First-principles data

Compound & Space group & Theory & Remark & Theoretical band gap [eV] & observed \\
\hline
Li$_4$N$_6$Sr$_3$V$_2$ & #12 & r2SCAN+rVV10 & - & 0.2 & - \\
Cl$_6$CuPdTl$_2$ & #11 & r2SCAN+rVV10 & - & 0.5 & - \\
AsBiO$_6$Sr$_2$ & #36 & HSE06 hybrid DFT & - & 4.3 & - \\
NbO$_5$V & #85 & HSE06 hybrid DFT & - & 3.2 & - \\
AlNaSn$_2$ & #122 & DFT (PBE) & - & 0.3 & - \\
WCoGe & Pnma & r2SCAN meta-GGA & - & 0.0 & - \\
As$_2$AuCs$_5$ & #166 & HSE06 hybrid DFT & - & 1.4 & - \\
AuF$_2$Rb & #166 & HSE06 hybrid DFT & - & 4.5 & - \\
Sr2SBr2 & P63mc & HSE06 hybrid DFT & - & 4.7 & - \\
RbSrLaI6 & P312 & HSE06 hybrid DFT & - & 4.5 & - \\
intermetallic LiPdTl₂Bi₂ & No. 22 & DFT (PBE) & - & 0.0 & - \\
HgCdS2 & R3m & HSE06 hybrid DFT & - & 1.1 & - \\
F$_9$Ga$_2$Tl & #150 & r2SCAN+rVV10 & - & 3.9 & - \\
Tm2PdPt5B2 & P4mm & DFT (PBE) & 4f levels left out & 0.0 & - \\
Br$_2$Ce$_3$O$_3$ & #129 & HSE06 hybrid DFT & - & 0.1 & - \\
HfLi$_2$Se$_4$Tl$_2$ & #134 & HSE06 hybrid DFT & - & 2.5 & - \\
MoOCl$_4$ (molybdenum oxide tetrachloride) & #79 & GW (G₀W₀@r2SCAN) & - & 2.7 & - \\
Co$_3$FeLiS$_5$ & #1 & r2SCANh & - & 1.6 & - \\
Ba$_2$Cl$_6$Zn & #14 & HSE06 hybrid DFT & - & 6.1 & - \\
La2LuAlO6 & R-3 & HSE06 hybrid DFT & - & 6.3 & - \\
CsYCdSe3 & Cmcm & HSE06 hybrid DFT & - & 3.1 & optical gap 2.54 eV (for light along the 11.1 Å axis, at an unstated temperature, by optical absorption, on a single crystal) \\
O$_{11}$SrTa$_2$V$_2$ & #8 & HSE06 hybrid DFT & - & 4.2 & - \\
PbCl4 & P21/m & DFT (PBE) & - & 2.6 & - \\
BeO$_8$SiV$_2$ & #5 & DD-r2SCANH & - & 6.9 & - \\